formula, space group, case, measured, method, remark, cell volume per atom [Å³/atom]
Pb4HgSeTe4, I4/mmm, -, -, GFN1-xTB (tight binding), -, 29.0
orthorhombic molybdenum hexafluoride, -, uniaxial strain ε = +1.5% along [001], unstrained MoF6 (Pnma): volume 14.21 Å³/atom (diffraction), r²SCAN+D3(BJ), "doubtful: the pseudopotential, basis or grid may have caused an error", 13.6
Cu4Ag2Al9, C2/m, uniaxial strain ε = +1.5% along [010], -, N12, -, 14.7
TaMoCo4Al2, P4/mmm, -, -, MACE-MPA-0 (machine-learned potential), -, 12.8
Y3NbO7, Pnma, -, -, MACE-MPA-0+D3(BJ) (machine-learned potential), -, 13.4
CdAl4Sb4Se, R3m, -, -, PET-MAD-S 1.6+D3(BJ) (machine-learned potential), -, 28.9
copper peroxide, R-3m, -, CuO2 (Fmmm): volume 18.93 Å³/atom (diffraction), rev-vdW-DF2, -, 9.9
LaAsO4, I41/amd, -1% biaxial strain in the (001) plane, -, MACE-MPA-0+D3(BJ) (machine-learned potential), -, 14.9
Ni5InAs, P4/mmm, -, -, rMS-RPBEl, -, 12.9
Nb2Ru3IrCo2, Pmm2, at 5 GPa, -, DFT-PBEsol, -, 13.3
pseudobrookite-type magnesium dititanate, -, -, volume 11.37 Å³/atom (diffraction), DFT (r2SCAN), -, 11.4
TaW2, P6_3/mmc, -, -, DFT-PBEsol, -, 17.1
ScGa3Al3N7, Cm, uniaxial strain ε = -3% along [010], -, DFT-PBEsol, -, 11.2
Mo6Al2C, I4/mmm, -, -, SevenNet-0 (machine-learned potential), -, 14.6
Mn3AlB4, Pmmm, +1% equibiaxial strain in (001), -, DFT-PBEsol, -, 8.4
palladium diselenide, Pa-3, at 5 GPa, PdSe2 (Pbca) at ambient pressure: volume 21.20 Å³/atom (diffraction), hybrid DFT (HSE06), -, 19.0
silver indium selenide, P4_2/m, -, AgInSe2 (I-42d): volume 27.00 Å³/atom (diffraction), DFT (r2SCAN), -, 33.6
Ta5Pd, P4/mmm, -, -, DFT (r2SCAN), -, 17.6
SnH3Cl, Cmc2_1, -, -, HSE06+D3, -, 19.0
ScInSeTe2, R-3m, "R-3m site ordering, fraction of unlike pairs = 0%", -, rev-vdW-DF2, -, 28.3
Ge3Nb3N4O6, Amm2, -, -, DFT (r2SCAN), -, 11.7
Cd2SnPbPAs3, P1, +3% equibiaxial strain in (001), -, SCAN+rVV10, -, 28.5
MoNi2, P6/mmm, -, -, DFT (r2SCAN), -, 12.0
Ru4PtNi, Cm, Cm order with 38% unlike pairs, -, DFT (r2SCAN), -, 13.4
tantalum diselenide, R-3m, uniaxial strain ε = +1.6% along [1-100], unstrained TaSe2 (P63/mmc): volume 21.58 Å³/atom (diffraction), r²SCAN+D3(BJ), -, 22.6
Zr2HfWN4, C2/m, -, -, DFT-PBEsol, -, 11.2
BiHBrI, P3m1, -, -, SevenNet-0+D3(BJ) (machine-learned potential), -, 24.9
Sr3Tl, P4/mmm, -, -, hybrid DFT (HSE06), -, 45.3
C22H18O2, P-1, at 2 GPa, "C22H18O2 (P-1) at ambient pressure: volume 9.35 Å³/atom (100 K, diffraction)", HSE06+D3(BJ), doubtful: the cell isn't fully relaxed, 8.1
Mo2Ir3Co3, Pm, uniaxial strain ε = +1.5% along [100], -, DFT (r2SCAN), -, 13.3
Ti2Co2Pd2GaAl, P-4m2, -, -, HSE03, -, 14.1
Hf2Ir3CuSi4, P-4m2, -, -, OFR2, -, 15.2